Computed values

| compound | space group | system | lab value | functional | remark | result |
|---|---|---|---|---|---|---|
| Ti4AgIn | Cmmm | - | - | r2SCAN meta-GGA | - | ΔH<sub>f</sub> -0.14 eV/atom |
| ordered HgSn<sub>0.5</sub>Si<sub>0.5</sub>As<sub>2</sub> | I-4 | - | - | HSE06 hybrid DFT | - | crystal density 6.71 g/cc; signed distance to the hull of all other phases (positive above) 14 meV atom⁻¹ |
| In<sub>2</sub>AlAs<sub>3</sub> | I-4m2 | (116) face | - | r2SCAN meta-GGA | - | surface energy γ 0.64 J m⁻² |
| Pt<sub>6</sub>Si<sub>5</sub> | P2<sub>1</sub>/m | (115) face | - | r2SCAN meta-GGA | - | work function 5.02 eV |
| Heusler Co<sub>2</sub>HfSn | - | - | - | r2SCAN, with independent particles | - | k<sub>film</sub>(365 nm) 2.81; film RI at 365 nm 3.97 |
| ScRuSn | I4/mmm | - | - | r2SCAN, from the optical spectrum | - | free-carrier plasma frequency ω<sub>p</sub> 3.18 eV |
| Fe<sub>8</sub>Co<sub>2</sub>Si | C2/m | - | - | r2SCAN meta-GGA | - | largest local moment 2.83 μ_B; J<sub>s</sub> 2.25 T; magnitude of the spin polarization at the Fermi level 31 %; energy of the lowest non-ferromagnetic order relative to the ferromagnetic state 57 meV per magnetic atom |
| MgHg<sub>12</sub> | Im-3 | - | - | r2SCAN meta-GGA | - | cell volume per atom 24.9 Å3/atom |
| Ti<sub>3</sub>In | I4/mmm | spin-unpolarized | - | r2SCAN meta-GGA | - | cell volume per atom 18.0 Å3/atom |
| Ag6ZnIn2 | P42/mnm | - | - | r2SCAN meta-GGA | - | crystal density 9.68 g/cc; signed distance to the hull of all other phases (positive above) 24 meV atom⁻¹; cohesive energy 2.63 eV/atom; D(E<sub>F</sub>) 0.27 per eV per atom |
| Rb<sub>2</sub>U<sub>3</sub>O<sub>8</sub>(TeO<sub>3</sub>)<sub>2</sub> | P-1 | - | - | HSE06 hybrid DFT | - | calculated smallest direct band-gap energy E<sub>g</sub>,dir 3.98 eV; calculated band gap including spin-orbit coupling 3.54 eV |
| ordered Zr<sub>0.75</sub>Ti<sub>0.25</sub>O<sub>2</sub> | Fmm2 | (001) face | - | r2SCAN+rVV10 | - | surface energy γ 1.39 J m⁻² |
| AgCdAlTe<sub>3</sub> | Cm | - | - | r2SCAN meta-GGA | - | r2SCAN-BTE κ<sub>l</sub> ∥ a at 300 K 1.90 W m-1 K-1; phonon thermal conductivity along b at 300 K from r²SCAN Boltzmann transport calculations 2.29 W m-1 K-1; lattice thermal conductivity along the c axis at 300 K (BTE, r2SCAN) 1.88 W m-1 K-1; phonon mean free path at 50% cumulative lattice thermal conductivity at 300 K (BTE, r2SCAN) 95.7 nm; average lattice thermal conductivity κ<sub>L</sub> at 300 K without isotope scattering (Boltzmann transport equation, r2SCAN) 2.01 W m-1 K-1; Γ<sub>4ph</sub>/Γ<sub>total</sub> of heat-carrying phonons at 300 K (r2SCAN, BTE) 24.4 % |
| Ag<sub>2</sub>BiO<sub>3</sub> | Pnn2 | - | - | r2SCAN, of the electrons alone, at long wavelengths | - | birefringence 0.149; index of refraction 2.911 |
| GaAlAsP | R3m | - | - | HSE06 hybrid DFT | - | κ<sub>ph</sub> at 300 K along the most thermally conductive direction, from the BTE at the HSE06 level 53.05 W m-1 K-1 |
| Mn<sub>8</sub>H<sub>5</sub> | P-3m1 | - | - | Meep, on r2SCAN | - | extinction ratio of the wire-grid polariser at a wavelength of 365 nm 23.8 dB; WGP transmittance at 365 nm 65 % |
| MgZr<sub>3</sub>Zn<sub>4</sub> | I4/mmm | - | - | anisotropic Eliashberg theory in r2SCAN | - | T<sub>c</sub> (anisotropic Eliashberg, r2SCAN, any SOC correction included) 0.0 K |
| BaY2O4 | Pnma | - | - | r2SCANh | - | calculated smallest direct band-gap energy E<sub>g</sub>,dir 4.68 eV; crystal density 5.80 g/cc; signed distance to the hull of all other phases (positive above) -30 meV atom⁻¹ |
| Sc<sub>3</sub>Cu<sub>4</sub>Si<sub>4</sub> | Immm | - | - | r2SCAN meta-GGA | - | cell volume per atom 14.9 Å3/atom |
| Zr<sub>2</sub>NiAl<sub>3</sub> | R-3m | (12-32) face, spin-unpolarized | - | DFT (PBEsol) | - | surface energy γ 2.08 J m⁻² |
| AuBe5-type ZrNi<sub>5</sub> | F-43m | - | - | r2SCAN meta-GGA | - | incompressibility 197 GPa |
| cubic scandium mononitride | - | - | - | G₀W₀@r2SCAN, with spin-orbit coupling where it matters, at 300 K | - | m*<sub>DOS</sub> (holes, G0W0) 0.95 m_e |
| CeHf<sub>3</sub>O<sub>8</sub> | P1 | - | - | r2SCAN meta-GGA | - | net magnetization 0.00 Bohr magnetons per atom |
| La<sub>4</sub>Cu<sub>2</sub>O | I4/mmm | - | - | r2SCAN, for the best-conducting or the mean polarisation | above a zero of ε1 at 1.47 eV that is too damped to count | lowest plasmon energy ħω_p (highest-conductivity or averaged polarization) 8.03 eV |
| ScVO<sub>3</sub> | Ibca | - | - | r2SCAN meta-GGA | the magnetic order is undecided | net magnetization 0.40 Bohr magnetons per atom |
| dolomite (calcium magnesium dicarbonate) | - | - | shear modulus = 45.7 GPa (dolomite, single crystal, 298 K, isotropic average), Young's modulus = 116.6 GPa (dolomite) | r2SCAN+rVV10 | - | shear modulus G 49 GPa; Young's modulus E 127 GPa |
| CeTh2S3 | P-3m1 | - | - | r2SCAN meta-GGA | - | crystal density 8.19 g/cc; signed distance to the hull of all other phases (positive above) 1 meV atom⁻¹; cohesive energy 6.26 eV/atom; D(E<sub>F</sub>) 0.64 per eV per atom |
| Pb2SeS | R-3m | - | - | strained cells' stresses (r2SCAN+rVV10) | - | P-wave modulus (AMSET input) 99 GPa |
| MoNiP | P-62m | - | volume = 12.24 Å³/atom (diffraction) | r2SCAN meta-GGA | - | cell volume per atom 12.1 Å3/atom |
| Rb<sub>2</sub>CdSnTe<sub>4</sub> | I-42m | - | - | PBEsol, with the gap widened to HSE06's | - | optical dielectric constant ε<sub>∞</sub> with the gap opened to match HSE06 6.3; static dielectric constant with the band gap corrected to the HSE06 value 10.4 |
| ordered HgSe<sub>0.5</sub>S<sub>0.5</sub> | P-4m2 | - | - | DFT-LDA | - | incompressibility 62 GPa |
| MgZn<sub>2</sub>S<sub>3</sub> | Cmc2<sub>1</sub> | - | - | r2SCAN with independent particles and HSE06's gap, where absorption reaches 1 per μm | - | threshold energy hν for an absorption coefficient of 1 per micron 3.86 eV |